First-principles data

BaIrPb [P4/nmm, No. 129], at 8 GPa by r²SCAN -> V/N 25.7 Å³ per atom
La2Sc4P2S [Cm] by r²SCAN -> V/N 23.2 Å³ per atom
Mg4ZrAg5 [P4/mmm, No. 123], biaxial ε∥ = +1%, (110) plane by SevenNet-0 (machine-learned potential) -> V/N 19.1 Å³ per atom
Sn6Ge5Si5 [P3m1, No. 156] by SOGGA -> V/N 25.7 Å³ per atom
Sn3PbTe4 [Pm-3m] by PBEsol -> V/N 31.6 Å³ per atom
Ir3CuAl4 [I4/mmm, No. 139], ordered, space group I4/mmm, 50% unlike pairs by r²SCAN -> V/N 13.4 Å³ per atom
stannite Cu2ZnGeSe4, biaxial ε∥ = +0.75%, (110) plane by PBEsol -> V/N 21.6 Å³ per atom; vs measured: unstrained Cu2ZnGeSe4 (I-42m): volume 21.73 Å³/atom (diffraction)
Zn2SeTe [R3m, No. 160] by PBEsol -> V/N 25.1 Å³ per atom